Crystal	Symmetry	Functional	Remark	Result	experiment
monoclinic CuF₂	-	RPBE	-	lattice parameter a 3.792 Å; unit-cell parameter b 4.669 Å; cell parameter along the c axis 5.402 Å; β 117.20 degrees	a = 3.294, b = 4.568, c = 5.358 Å (4.2 K, neutron powder diffraction, on the paper's own axes)
tetragonal perovskite PbTiO₃	-	PBE0	-	lattice parameter a 3.809 Å; cell parameter along the c axis 4.667 Å	a = 3.899, c = 4.15 Å (298 K, diffraction)
gray As	-	OFR2	-	lattice parameter a 3.769 Å; cell parameter along the c axis 10.333 Å	a = 3.76, c = 10.555 Å (powder, 298 K)
chalcopyrite AgAlSe₂	I4̄2d	r²SCAN+D4	-	lattice parameter a 5.981 Å; cell parameter along the c axis 10.875 Å	a = 5.968 Å
NaNO₂	Imm2	r²SCAN+D3	-	lattice parameter a 3.439 Å; unit-cell parameter b 5.375 Å; cell parameter along the c axis 5.479 Å	a = 3.665, b = 5.358, c = 5.67 Å (diffraction, on the paper's own axes)
o-Ni₄B₃	-	rev-vdW-DF2	-	lattice parameter a 11.917 Å; unit-cell parameter b 2.993 Å; cell parameter along the c axis 6.553 Å	a = 11.954, b = 2.982, c = 6.568 Å (diffraction, on the paper's own axes)
anatase TiO₂	-	revPBE+D3	-	lattice parameter a 3.795 Å; cell parameter along the c axis 9.502 Å	a = 3.785, c = 9.514 Å (anatase)
EuCd₂P₂	P3̄m1	DFT-PBEsol	-	lattice parameter a 4.281 Å; cell parameter along the c axis 6.928 Å	a = 4.325, c = 7.177 Å (trigonal CaAl2Si2-type, 298 K, XRD)
Sm4GaSbS9	Aea2	HSEsol	-	lattice parameter a 13.542 Å; unit-cell parameter b 13.873 Å; cell parameter along the c axis 14.160 Å	a = 13.64, b = 13.983, c = 14.166 Å (293 K, diffraction, on the paper's own axes)
In2Te3	Imm2	HSE06+D3	-	lattice parameter a 4.310 Å; unit-cell parameter b 12.971 Å; cell parameter along the c axis 6.070 Å	-
C15 LaRh₂	Fd3̄m	rev-vdW-DF2	-	lattice parameter a 7.640 Å	a = 7.64 Å (C15 Cu2Mg type)
cubic ZrO2	Fm-3m	LAK	-	lattice parameter a 5.133 Å	a = 5.11 Å (cubic)
A15 Mo3Si	Pm-3n	optB86b-vdW	-	lattice parameter a 4.888 Å	a = 4.89 Å
fluorite-type LaH₂	Fm3̄m	hybrid DFT (HSE06)	-	lattice parameter a 5.653 Å	a = 5.667 Å (fluorite, X-ray diffraction)
Zn₂In₂S₅	R3m	r²SCAN+rVV10	-	lattice parameter a 3.864 Å; cell parameter along the c axis 45.492 Å	a = 3.85, c = 46.27 Å (IIIa, 300 K)
Tl₃AsS₄	Pnma	PBE+D3	D3 may have made this false	lattice parameter a 9.058 Å; unit-cell parameter b 11.086 Å; cell parameter along the c axis 9.373 Å	a = 8.894, b = 10.855, c = 9.079 Å (diffraction, on the paper's own axes)
In(OH)3	R-3	DFT-PBE	-	lattice parameter a 11.438 Å; cell parameter along the c axis 6.932 Å	-
γ-CuTi-type ZrAg	-	DFT-PBEsol	-	lattice parameter a 3.446 Å; cell parameter along the c axis 6.524 Å	a = 3.471, c = 6.603 Å (B11)
EuIr₂Si₂	I4/mmm	vdW-DF-cx	-	lattice parameter a 4.083 Å; cell parameter along the c axis 10.072 Å	a = 4.074, c = 10.108 Å (diffraction)
Sr₂Bi₂O₅	Pnma	vdW-DF-cx	-	lattice parameter a 14.205 Å; unit-cell parameter b 6.179 Å; cell parameter along the c axis 7.630 Å	a = 14.307 Å (powder XRD, on the paper's own axes)
chalcopyrite-type ZnSnSb₂	-	hybrid DFT (HSE06)	-	lattice parameter a 6.321 Å; cell parameter along the c axis 12.680 Å	a = 6.284, c = 12.556 Å (295 K, powder XRD)
KNb₃O₈	Cmcm	DFT (r2SCAN)	-	lattice parameter a 3.798 Å; unit-cell parameter b 21.345 Å; cell parameter along the c axis 8.958 Å	a = 3.799, b = 21.16, c = 8.903 Å (diffraction, on the paper's own axes)
Nd₃Ga₃Ge₂O₁₀S₃	P6̄2c	DFT-PBEsol	-	lattice parameter a 10.016 Å; cell parameter along the c axis 7.316 Å	a = 10.016, c = 7.337 Å (hexagonal, single crystal)
CsYTe₃O₈	R3̄	vdW-DF-cx	-	lattice parameter a 7.298 Å; cell parameter along the c axis 28.860 Å	a = 7.377, c = 28.933 Å (298 K, diffraction)